Computed values

tetragonal LiH2N, (110)-plane biaxial strain: -4.5% by r2SCAN+D4 -> volume 7 A^3/atom [experimental value: unstrained LiH2N (I-4): volume = 8.15 Å³/atom (diffraction)]
MnFeTe2, sheet, +1% uniaxial strain in its plane, at right angles to a shortest lattice vector by DFT (PBEsol) -> WF 4.4 eV
α-Ga4GeO8 (space group C2/m, no. 12), (010)-plane biaxial strain: +1% by DFT (PBEsol) -> unit-cell edge length a 12.37 Å, lattice constant b 2.997 Å, cell parameter along the c axis 9.503 Å, density 5.516 g cm⁻³, mean nearest-neighbour distance 1.864 Å, shortest bond length from Ga to its first coordination sphere 1.828 Å [experimental value: Ga4GeO8 (C2/m): a = 12.169, b = 3.005, c = 9.414 Å (diffraction, on the paper's own axes)]
ordered AlAs0.5Sb0.5 (space group R3m, no. 160) by PBEsol+D3(BJ) -> E_f -0.2 eV atom⁻¹
Sn (space group Pm-3m) by PET-OMat-S (machine-learned potential) -> G_Hill 15.47 GPa, aggregate Young's modulus Y (VRH) 41.83 GPa, elastic stiffness constant C11 120.8 GPa, elastic stiffness constant C12 10.20 GPa, elastic stiffness constant C44 4.03 GPa [experimental value: Sn (I41/amd): Young's modulus = 49.9 GPa (cast); Sn (β (tetragonal), I41/amd): shear modulus = 20.6 GPa]
Al3 As1 P2 (space group P3m1, no. 156) by r2SCAN meta-GGA -> density 2.830 g cm⁻³, mean nearest-neighbour distance 2.385 Å, unit-cell edge length a 3.920 Å, cell parameter along the c axis 9.603 Å, average Al-site bond length (4 nearest neighbors) 2.401 Å
Ga1 S1 Se1 Tl1 (space group P-6m2, no. 187) by rVV10 -> elastic stiffness constant C44 7.22 GPa, ν_VRH 0.298
Cr1 Hf1 Sb2 (space group P-3m1, no. 164), fixed TiCrSb2 cell by DFT (PBE) -> magnetic moment per atom 0.5 μB/atom
Cd3 Mg1 O6 Zn2 (space group P3m1, no. 156), ordering with P3m1 symmetry, 0% of pairs unlike by MACE-MPA-0 (machine-learned potential) -> E_f -1.5 eV atom⁻¹
Ge1 Mn1 Rh1 (space group Ima2, no. 46) by DFT (PBE) -> unit-cell edge length a 7.134 Å, lattice constant b 11.29 Å, cell parameter along the c axis 6.602 Å [experimental value: a = 7.12, b = 11.34, c = 6.559 Å (diffraction, on the paper's own axes)]
Al1 Ga1 P1 Sb1 (space group R3m, no. 160) by PET-OMat-S+D3(BJ) (machine-learned potential) (remark: without LO-TO splitting) -> maximum zone-center phonon frequency (no LO-TO splitting) 386 cm-1
Mo3 S6 Se2 W1 (space group P3m1, no. 156), (0001)-plane biaxial strain: +3% by DFT-LDA -> calculated band gap 0.0 eV
HfO2 (space group P42/nmc), +1% uniaxial strain along [001] by DFT (PBEsol) (remark: without LO-TO splitting) -> maximum zone-center phonon frequency (no LO-TO splitting) 667 cm-1 [experimental value: unstrained HfO2 (monoclinic, P21/c): highest zone-centre phonon = 774 cm⁻¹ (highest Raman-active mode, Raman spectroscopy)]
Sr2TiRuO6 (space group P4/mmm), -3% biaxial strain in the (001) plane by DFT (PBE) -> volume 12 A^3/atom
β-Y2Si2O7 (space group C2/m, no. 12), (100)-plane biaxial strain: +0.8% by DFT (PBE) -> conduction-band effective mass 0.52 m_e
Pt1 S4 Se2 Sn2, 2D form, under an in-plane biaxial strain of -1.6% by PET-MAD-S 1.6 (machine-learned potential) -> lowest zone-center optical phonon frequency (negative if imaginary) 53.18 cm-1